{"compound": "Ga3NPAs", "space_group": "P3m1", "method": "DFT-LDA", "volume [Å³ per atom]": 17.7}
{"compound": "HfWO4", "space_group": "Cmmm", "system": "-1% uniaxial strain along [001]", "method": "r²SCAN", "volume [Å³ per atom]": 11.9}
{"compound": "cubic Li2InPb", "space_group": "No. 225", "method": "GGA-PBEsol", "volume [Å³ per atom]": 20.1}
{"compound": "In3AlGa2P6", "space_group": "P31m", "method": "GGA-PBEsol", "volume [Å³ per atom]": 22.7}
{"compound": "chalcopyrite ZnSiAs2", "space_group": "No. 122", "method": "PET-MAD-S 1.6 (machine-learned potential)", "volume [Å³ per atom]": 21.5}
{"compound": "tetragonal ordered InP0.5As0.5", "space_group": "No. 115", "method": "PBE+D3(BJ)", "volume [Å³ per atom]": 27.1}
{"compound": "hcp Ir", "space_group": "P63/mmc", "system": "+2% biaxial strain in the (0001) plane", "measured": "unstrained Ir (Fm-3m): volume 14.15 Å³/atom (diffraction)", "method": "DFT-LDA", "volume [Å³ per atom]": 14.2}
{"compound": "hexagonal In2Te3", "space_group": "No. 169", "measured": "In2Te3 (F-43m): volume 35.18 Å³/atom (diffraction)", "method": "GGA-PBEsol", "volume [Å³ per atom]": 35.3}
{"compound": "rhombohedral Ga7N2P5", "space_group": "No. 160", "system": "+0.5% biaxial strain parallel to (0001)", "method": "GFN1-xTB (tight binding)", "volume [Å³ per atom]": 20.1}
{"compound": "HfGe2SiO8", "space_group": "Imm2", "system": "at 4 GPa", "method": "r²SCAN", "volume [Å³ per atom]": 9.6}
{"compound": "trigonal Pt2Ni3Ge2Si3", "space_group": "No. 156", "method": "PET-OMat-S (machine-learned potential)", "volume [Å³ per atom]": 15.5}
{"compound": "orthorhombic Cs4InVP4", "space_group": "No. 23", "method": "MACE-MPA-0 (machine-learned potential)", "volume [Å³ per atom]": 35.2}
{"compound": "orthorhombic ordered Mg0.25Zn0.75O", "space_group": "No. 25", "system": "pressurized to 5 GPa", "method": "rigid-ion Morse (force field)", "volume [Å³ per atom]": 11.4}
{"compound": "tetragonal PbAgOF", "space_group": "No. 129", "method": "SevenNet-l3i5 (machine-learned potential)", "volume [Å³ per atom]": 16.0}
{"compound": "TiMo3C4", "space_group": "C2/m", "system": "-0.5% biaxial strain in the (001) plane", "method": "GGA-PBEsol", "volume [Å³ per atom]": 10.0}
{"compound": "cubic Ag", "space_group": "No. 225", "system": "pressurized to 2.5 GPa", "measured": "Ag (Fm-3m) at ambient pressure: volume 17.06 Å³/atom (diffraction)", "method": "GFN1-xTB (tight binding)", "volume [Å³ per atom]": 18.5}
{"compound": "ScGaN2", "space_group": "P4/mmm", "method": "PW91", "volume [Å³ per atom]": 10.8}
{"compound": "cubic ordered Zn0.25Cd0.75O", "space_group": "No. 215", "system": "uniaxial strain ∥ [001]: +0.75%", "method": "PBEsol+D3", "volume [Å³ per atom]": 15.0}
{"compound": "tetragonal ordered PbZr0.5Ti0.5O3", "space_group": "No. 99", "system": "uniaxial strain ∥ [110]: -2%", "method": "SCAN", "volume [Å³ per atom]": 13.5}
{"compound": "In3PAsSb", "space_group": "Imm2", "method": "TPSS", "volume [Å³ per atom]": 30.3}
{"compound": "rhombohedral Sc2O3", "space_group": "No. 167", "system": "pressurized to 4 GPa", "measured": "Sc2O3 (Ia-3) at ambient pressure: volume 11.89 Å³/atom (296 K, diffraction)", "method": "MACE-MPA-0 (machine-learned potential)", "volume [Å³ per atom]": 11.7}
{"compound": "monoclinic ZrSSe", "space_group": "No. 11", "method": "optB88-vdW", "volume [Å³ per atom]": 24.7}
{"compound": "rhombohedral Co3PdSi4", "space_group": "No. 146", "system": "-2% biaxial strain parallel to (10-10)", "method": "GFN1-xTB (tight binding)", "volume [Å³ per atom]": 12.1}
{"compound": "orthorhombic LiHS", "space_group": "No. 26", "system": "uniaxial strain ∥ [010]: -1%", "measured": "unstrained LiHS (Pmc21): volume 15.81 Å³/atom (diffraction)", "method": "PBE+D3(BJ)", "volume [Å³ per atom]": 14.8}
{"compound": "rhombohedral Al7As4Sb3", "space_group": "No. 160", "method": "PET-OMAD-S (machine-learned potential)", "volume [Å³ per atom]": 25.5}
{"compound": "MgZnGe2O6", "space_group": "R3", "system": "-2.4% uniaxial strain along [11-20]", "method": "GGA-PBEsol", "volume [Å³ per atom]": 9.8}
{"compound": "delta-Pd2Al3", "space_group": "P-3m1", "method": "GGA-PBEsol", "volume [Å³ per atom]": 15.8}
{"compound": "orthorhombic NaGe3P3", "space_group": "No. 26", "system": "-1% biaxial strain parallel to (001)", "measured": "unstrained NaGe3P3 (Pmc21): volume 22.51 Å³/atom (93 K, diffraction)", "method": "GGA-PBE", "volume [Å³ per atom]": 23.2}
{"compound": "CdSnO2", "space_group": "P21/m", "method": "PBE+D3(BJ)", "volume [Å³ per atom]": 17.2}
{"compound": "trigonal Ti5NbN6", "space_group": "No. 164", "system": "uniaxial strain ∥ [1-100]: +1.5%", "method": "GGA-PBEsol", "volume [Å³ per atom]": 9.6}
{"compound": "trigonal B2NSb", "space_group": "No. 156", "method": "PET-OMat-S (machine-learned potential)", "volume [Å³ per atom]": 12.0}
{"compound": "tetragonal Cu2HgSnSe4", "space_group": "No. 82", "system": "-2% biaxial strain parallel to (001)", "measured": "unstrained Cu2HgSnSe4 (I-42m): volume 24.25 Å³/atom (diffraction)", "method": "GGA-PBE", "volume [Å³ per atom]": 25.2}